{"compound": "FeAs", "space_group": "Pnma", "system": "on the lattice of FeP", "experiment": "unstrained FeAs (orthorhombic MnP-type, Pnma): ordered moment = 0.5 μB (powder, for Fe, 12 K, neutron diffraction)", "method": "vdW-DF-cx", "highest spin moment of any atom [Bohr magnetons]": 0.548}
{"compound": "tetragonal MoOS", "space_group": "P4/nmm", "method": "LDA+U", "cell volume per atom [Å³ per atom]": 14}
{"compound": "rhombohedral CdZn₄S₅", "space_group": "R3m", "system": "-2.4% (101̄0) biaxial strain", "method": "DFT (PBEsol)", "hole eff. mass (directional harmonic avg.) [mₑ]": 0.514, "total energy per atom referenced to zero strain [meV atom⁻¹]": 9.766, "average in-plane stress (tensile positive) [GPa]": -3.099}
{"compound": "orthorhombic TaNb₃O₈", "space_group": "Pmmm", "method": "revTPSS", "electronic DOS in a window of about ±0.4 eV centered on the Fermi energy [states/eV per atom]": 0.456}
{"compound": "rhombohedral Y₂LuScO₆", "space_group": "R3", "system": "R3 ordering, 54% unlike pairs", "method": "DFT (PBE)", "cell volume per atom [Å³ per atom]": 14}
{"compound": "Cu4In3AlO8", "space_group": "P2/m", "system": "+1% uniaxial strain along [001]", "method": "DFT (r2SCAN)", "cell volume per atom [Å³ per atom]": 13}
{"compound": "Ru3O4", "space_group": "Fd-3m", "method": "CHGNet 0.3.0 (machine-learned potential)", "remark": "without LO-TO splitting", "highest-frequency Γ mode without LO–TO splitting [cm-1]": 638}
{"compound": "cubic ZrO₂", "space_group": "Fm3̄m", "system": "pressurized to 12 GPa", "experiment": "ZrO2 (Fm-3m) at ambient pressure: volume = 10.99 Å³/atom (diffraction)", "method": "DFT (r2SCAN)", "cell volume per atom [Å³ per atom]": 11}
{"compound": "orthorhombic K₂NaMn₂O₄", "space_group": "Fddd", "method": "DFT (r2SCAN)", "net spin moment [μB/atom]": 1.0}
{"compound": "orthorhombic NiSi", "space_group": "Pmmn", "system": "ε_[010] = -1.2%, uniaxial", "experiment": "NiSi (Pmmn): a = 3.027 Å (powder XRD, on the paper's own axes); unstrained NiSi (orthorhombic, Pnma): density = 5.97 g/cm³ (calculated from X-ray lattice constants)", "method": "DFT (PBEsol)", "cell parameter a [angstrom]": 2.989, "cell length b [angstrom]": 3.232, "c-axis lattice parameter [angstrom]": 4.679, "density [g cm⁻³]": 6.374, "average distance from each atom to its closest neighbor [angstrom]": 2.336, "min. Si–1NN distance [angstrom]": 2.336}
{"compound": "trigonal ScGaS₃", "space_group": "P3m1", "system": "pressurized to 0.5 GPa", "method": "PBE+D3(BJ)", "remark": "without LO-TO splitting", "highest-frequency Γ mode without LO–TO splitting [cm-1]": 424}
{"compound": "hexagonal BaSi₂", "space_group": "P6/mmm", "system": "pressurized to 1.5 GPa", "method": "SevenNet-0 (machine-learned potential)", "softest optical mode frequency at q = 0 (negative if unstable) [cm-1]": -41.32}
{"compound": "trigonal CuZnS₂", "space_group": "P3m1", "method": "DFT (PBEsol)", "compression modulus [GPa]": 86}
{"compound": "chalcopyrite CuAlTe₂", "system": "ε_[110] = +1.2%, uniaxial", "method": "DFT (PBE)", "cell volume per atom [Å³ per atom]": 28}
{"compound": "rhombohedral Li₂TaSbO₆", "space_group": "R3̄", "method": "HSE06@PBE", "calculated E_g [eV]": 4.7}
{"compound": "ZrNCl", "system": "2D form, -1.2% in-plane biaxial strain", "method": "DFT (PBEsol)", "softest optical mode frequency at q = 0 (negative if unstable) [cm-1]": 66.11}
{"compound": "orthorhombic AgCu₃O₂", "space_group": "Cmce", "system": "+2% biaxial strain parallel to (001), zero out-of-plane strain", "method": "DFT (PBE)", "average electron effective mass [mₑ]": 1.74}
{"compound": "triclinic InAl₂Sb₃", "space_group": "P1", "system": "ε_[001] = +1.5%, uniaxial", "method": "r2SCAN+D3(BJ)-ATM", "calculated smallest direct gap [eV]": 1.183}
{"compound": "monoclinic Na₂CuF₄", "space_group": "P2₁/c", "system": "-1.5% (100) biaxial strain", "method": "DFT (PBEsol)", "calculated E_g [eV]": 0.9}
{"compound": "rammelsbergite (NiAs2)", "space_group": "Pnnm", "system": "-0.8% biaxial strain in the (001) plane", "experiment": "unstrained NiAs2 (Pnnm): volume = 16.29 Å³/atom (diffraction)", "method": "PET-MAD-S 1.6 (machine-learned potential)", "cell volume per atom [Å³ per atom]": 16}
{"compound": "tetragonal Hf₂ZrNbO₈", "space_group": "P4̄m2", "system": "ε_[110] = -1.5%, uniaxial", "method": "DFT (r2SCAN)", "cell volume per atom [Å³ per atom]": 11}
{"compound": "rhombohedral In₃AlO₆", "space_group": "R32", "method": "SevenNet-l3i5 (machine-learned potential)", "heat of formation [eV per atom]": -1.9}
{"compound": "orthorhombic FeCoNi", "space_group": "Imm2", "method": "PET-OMat-S (machine-learned potential)", "heat of formation [eV per atom]": 0.0}
{"compound": "cubic Li₂AuSb", "space_group": "F4̄3m", "system": "ε_[111] = +0.8%, uniaxial", "method": "DFT (PBE)", "calculated E_g [eV]": 0.0}